DFT results

crystal	symmetry	case	theory	remark	result	observed
CuYS₂	P3m1, no. 156	-	r²SCAN	-	formation energy -1.63 eV per atom	-
Sr5CaAg4Zn2	C2/m	at 2 GPa	SevenNet-0 (machine-learned potential)	-	volume 28.0 Å³ per atom	-
Na₂Se	Fdd2, no. 43	-	PET-OMat-S (machine-learned potential)	-	lowest optical phonon at the zone centre (negative if imaginary) 20.90 cm⁻¹	-
Al₃InN₄	R3m, no. 160	(0001) plane strained biaxially by +2.4%	PBEsol	-	lattice constant a 3.270 Å; lattice constant c 31.33 Å; density 4.324 g/cm³; mean distance to the nearest neighbour 1.921 Å; shortest distance from In to its first shell of neighbours 2.083 Å; longest distance from In to its first shell of neighbours 2.176 Å	-
Pb₃CdSe₂STe	Cm, no. 8	-	vdW-DF3-opt1	-	formation energy -0.41 eV per atom	-
ZnInNO	Pmc21	-	PET-OMat-S (machine-learned potential)	-	volume 14.4 Å³ per atom	-
ZnHg₂Cd₂S₅	Imm2, no. 44	-	PBEsol	-	mean electron effective mass 0.06 electron masses	-
ZrTeS₄	P2/m, no. 10	-	LDA	doubtful: it includes the strain energy of another functional's geometry	formation energy -0.85 eV per atom	-
SnC	P4₂/mnm, no. 136	+0.5% axial strain in the [001] direction	r²SCAN	-	lowest optical phonon at the zone centre (negative if imaginary) 49.79 cm⁻¹	-
SrMgNF	R3m, no. 160	-	PET-MAD-S 1.6 (machine-learned potential)	-	lowest optical phonon at the zone centre (negative if imaginary) 142.5 cm⁻¹	-
Ti2Mo2Ru	I4/mmm	-	PET-OMat-S (machine-learned potential)	-	shear modulus (Hill average) 89.49 GPa; Young's modulus (Hill average) 233.9 GPa; elastic constant C11 355.8 GPa; elastic constant C12 126.5 GPa; elastic constant C13 125.7 GPa; elastic constant C33 349.4 GPa	-
RhLi₃O₄	Cmmm, no. 65	biaxially strained by +2% in the (010) plane, cell otherwise fixed	LDA	-	net magnetic moment 0.00 μB per atom	-
Hg6ZnS2Se5	R3m	on the lattice of Cd6ZnS2Se5	PBE0	-	calculated smallest direct gap 0.677 eV	-
Co₅Ag₂	I4/mmm, no. 139	-	PBEsol	-	formation energy 0.19 eV per atom	-
ZrTa2Al4	I4/mmm	-	r²SCAN	doubtful: the average over energy may be far from the value at the Fermi level itself, and can even change the other way	density of states within about 0.2 eV of the Fermi level 0.293 states/eV per atom	-
Ga₃As₂Sb	P31m, no. 157	-	PET-OMat-S (machine-learned potential)	-	mean lattice thermal conductivity at 300 K 13.84 W/(m K); lattice thermal conductivity across the c axis at 300 K 14.09 W/(m K); lattice thermal conductivity along the c axis at 300 K 13.35 W/(m K); mean lattice thermal conductivity at 300 K with a single isotope of each element 14.04 W/(m K)	-
C₃IN	P2₁/m, no. 11	-	BEEF-vdW	-	lowest optical phonon at the zone centre (negative if imaginary) 23.31 cm⁻¹	-
CrIn₂N₃	C2/m, no. 12	-	HSE06	-	net magnetic moment 0.00 μB per atom	-
B₃PAsSb	Cm, no. 8	-	PET-OMAD-S (machine-learned potential)	-	volume 14.1 Å³ per atom	-
1T-TiTe₂	P3̄m1, no. 164	+1.5% axial strain in the [11̄00] direction	HSE06+D3(BJ)	-	volume 24.7 Å³ per atom	unstrained TiTe2 (P-3m1): volume 26.76 Å³/atom (diffraction)
TiBaAs₂	P6₃/mmc, no. 194	biaxially strained by +3.6% in the (0001) plane, cell otherwise fixed	r²SCAN	-	mean distance to the nearest neighbour 2.864 Å; shortest distance from As to its first shell of neighbours 2.720 Å; longest distance from As to its first shell of neighbours 2.720 Å	-
SnSrBaS₄	Ama2, no. 40	-	MACE-MPA-0 (machine-learned potential)	-	shear modulus (Hill average) 15.46 GPa; Young's modulus (Hill average) 39.23 GPa; highest zone-centre vibration of the computed cell 335.4 cm⁻¹; energy of mixing from Sr2SnS4 and Ba2SnS4 in the Ama2 structure -1.814 meV/atom; Poisson's ratio (Hill average) 0.269; longitudinal speed of sound in a polycrystal 3.592 km/s	-
AuAg₃La	Imm2, no. 44	-	r²SCAN	-	calculated band gap 0.00 eV	-
CaVSb2	R3m	-	LAK	doubtful: it includes the strain energy of another functional's geometry	formation energy -0.38 eV per atom	-
dehydroxylated pyrophyllite (Al2Si4O11)	P-1	-0.75% uniaxial strain along [010]	r2SCAN+D3(BJ)	-	energy relative to the unstrained cell 0.366 meV/atom; uniaxial stress, positive in tension -1.222 GPa	-
Sn₂C	I4̄m2, no. 119	-	r²SCAN	-	density 6.284 g/cm³; mean distance to the nearest neighbour 2.367 Å; lattice constant a 3.466 Å; lattice constant c 21.94 Å; mean distance from the Sn site to its first shell of neighbours 2.564 Å	-
CaBa₂Na₃P₂Sb	Amm2, no. 38	-	PBEsol	doubtful	static dielectric constant 24.7	-
Pb5Si3	Cm	-	PBEsol	-	formation energy 0.44 eV per atom	-
B₅N₄As	I4̄, no. 82	at the lattice parameters of B₅N₄P	GFN1-xTB (tight binding)	-	calculated band gap 6.26 eV	-
Ru₂WNbTa₂	Cmmm, no. 65	at 10 gigapascals	MACE-MPA-0 (machine-learned potential)	-	lowest optical phonon at the zone centre (negative if imaginary) 101.4 cm⁻¹	-
In3GaSbAs3	Amm2	-	PBEsol	without LO-TO splitting	highest zone-center phonon frequency 231 cm⁻¹	-
Pb₂GeSn	R3̄m, no. 166	-	HISS	-	lowest optical phonon at the zone centre (negative if imaginary) 24.83 cm⁻¹	-